Computed values

InAgCu3 (Cm) (external pressure of 20 GPa) was studied in DFT-HSE06, where its density of states within about 0.2 eV of the Fermi level equals 0.225 states/eV per atom. Mo4Ti2Nb3 (P-3m1) (cell parameters taken from Nb3W2Mo4) was studied in DFT-HSE06 (remark: doubtful), where its density of states within about 0.2 eV of the Fermi level equals 0.864 states/eV per atom. Within DFT-HSE06, CrHf4 (I4/m) is found to have a density of states within about 0.2 eV of the Fermi level of 0.646 states/eV per atom, a shear modulus (Hill average) of 51.22 GPa, a Young's modulus (Hill average) of 133.3 GPa, an elastic constant C11 of 179.8 GPa, an elastic constant C12 of 79.76 GPa and an elastic constant C13 of 62.43 GPa. Within DFT-HSE06, B27 TiSi is found to have a density of states within about 0.2 eV of the Fermi level of 0.190 states/eV per atom. Within TPSS, Zn2Cu2CaB (P4/mmm) (cell parameters taken from CaRu2Zn2B) is found to have a density of states within about 0.2 eV of the Fermi level of 0.273 states/eV per atom. Zr2PdN (R-3m) (on the lattice of Ti2PdN) was studied in DFT (LDA), where its density of states within about 0.2 eV of the Fermi level equals 0.504 states/eV per atom and its mean Fermi velocity equals 4.455 10⁵ m/s. Within rVV10, GaSb3STe5 (R3m) (external pressure of 2 GPa) is found to have a density of states within about 0.2 eV of the Fermi level of 0.159 states/eV per atom. Cu4YLi (F-43m) was studied in DFT (LDA), where its density of states within about 0.2 eV of the Fermi level equals 0.599 states/eV per atom. Within DFT-PBEsol, Al2NiHf6 (P-62m) is found to have a density of states within about 0.2 eV of the Fermi level of 0.989 states/eV per atom. Within TASK, SrRuO3 (I4/mcm) (+1% biaxial strain in the (110) plane, other dimensions held) is found to have a density of states within about 0.2 eV of the Fermi level of 0.277 states/eV per atom, a spin polarisation near the Fermi level of -68.64 % and a largest spin moment on one atom of 1.630 μB. As measured, unstrained SrRuO3 (Pnma) has an ordered moment of 1.4 μB (for Ru, neutron powder diffraction). ZnNiRhSc (F-43m) was studied in mBEEF (remark: doubtful: the average over energy may be far from the value at the Fermi level itself, and can even change the other way), where its density of states within about 0.2 eV of the Fermi level equals 0.508 states/eV per atom. Ga4NiMn3Lu2 (C222) was studied in DFT-HSE06 (remark: not the ground state), where its density of states within about 0.2 eV of the Fermi level equals 0.419 states/eV per atom, its spin polarisation near the Fermi level equals 20.98 % and its largest spin moment on one atom equals 4.227 μB. Within HSE12, GaIr2Sc (Fm-3m) is found to have a density of states within about 0.2 eV of the Fermi level of 0.059 states/eV per atom. Within DFT-PBEsol, AlPtY (P-62m) (remark: doubtful: the average over energy may be far from the value at the Fermi level itself, and can even change the other way) is found to have a density of states within about 0.2 eV of the Fermi level of 0.638 states/eV per atom. Within revTPSS, Mn3Mo (Immm) (remark: doubtful) is found to have a density of states within about 0.2 eV of the Fermi level of 1.068 states/eV per atom, a mean Fermi velocity of 2.250 10⁵ m/s, a spin polarisation near the Fermi level of -38.91 % and a largest spin moment on one atom of 2.964 μB. Within BLYP, LuAgO (P4/nmm) is found to have a density of states within about 0.2 eV of the Fermi level of 0.187 states/eV per atom.